| Crystal | Space group | System | Method | Theoretical band gap [eV] | experimental value |
|---|---|---|---|---|---|
| hexagonal NbInC2 | P6_3mc | +2.4% biaxial strain in the (11-20) plane, other dimensions held | HSE06@PBE | 1.26 | - |
| tetragonal ordered BaZr0.5Ti0.5O3 | P4/mmm | at 8 GPa | HSE03 | 3.67 | BaZr0.5Ti0.5O3 (alloy, Pm-3m) at ambient pressure: band gap = 3.3 eV (diffuse reflectance) |